Calculated properties

Compound  Space group  Case  Theory  Remark  Result  measured
Ru<sub>2</sub>SnSeS<sub>2</sub>  Pc  -  PBE  doubtful: the gap is so narrow that the bands may be crossed or inverted  calculated smallest direct gap 0.029 eV  -
Li<sub>6</sub>CaCl<sub>8</sub> (lithium calcium chloride)  Fm-3m  -  SevenNet-0 (machine-learned potential)  -  polycrystalline longitudinal sound velocity 4.954 km/s; polycrystalline transverse sound velocity 2.806 km/s; elastic Debye temperature θ<sub>D</sub> 347.2 K  -
W2MoVS8  Pmm2  -2% biaxial strain in the (010) plane  PBE+D3(BJ)  -  electronic density of states near the Fermi level (within about 0.4 eV) 0.244 states/eV per atom; strain energy 12.77 meV/atom; average in-plane normal stress (+ tensile, − compressive) -6.007 GPa  -
In<sub>2</sub>PAs  R3m  +1.2% biaxial strain in the (11-20) plane  PBE  -  strain energy 2.541 meV/atom; average in-plane normal stress (+ tensile, − compressive) 1.237 GPa  -
AgAsSe<sub>2</sub>  P4/mmm  -  PBE  -  V/N 21 Å³/atom  AgAsSe2 (R-3m): volume = 22.54 Å³/atom (diffraction)
AcH<sub>2</sub> (actinium hydride)  Fm-3m  -2.25% uniaxial strain along [111], other dimensions held  PBEsol  -  lowest zone-center optical phonon frequency (negative if imaginary) 832.5 cm⁻¹  -
Te<sub>2</sub>TiO<sub>6</sub>  P2<sub>1</sub>/c  -  PBEsol  -  E<sub>form</sub> -1.8 eV/atom  -
MoB2  P63/mmc  +4.5% biaxial strain in the (11-20) plane  AM05  -  electronic density of states near the Fermi level (within about 0.2 eV) 0.260 states/eV per atom  -
intermetallic Ag<sub>5</sub>CuSn<sub>2</sub>  Pmm2  +1.5% biaxial strain in the (001) plane  MACE-MPA-0 (machine-learned potential)  -  strain energy 1.922 meV/atom; average in-plane normal stress (+ tensile, − compressive) 1.074 GPa  -
rhombohedral MoS<sub>2</sub>  -  -2% biaxial strain in the (0001) plane  HSE06@PBE  -  calculated E<sub>g</sub> 1.3 eV  -
Na<sub>2</sub>TaNbO<sub>6</sub> (sodium tantalum niobium oxide)  R3  -  RPBE  doubtful  hole conductivity effective mass (directional harmonic mean) 2.498 m_e  -
Ge2MoCrTe6  -  sheet, +2% uniaxial strain in its plane, at right angles to a shortest lattice vector, other dimensions held  PET-OMat-S (machine-learned potential)  -  strain energy 2.439 meV/atom; σ<sub>2D</sub> (uniaxial, tensile positive) 0.934 N/m  -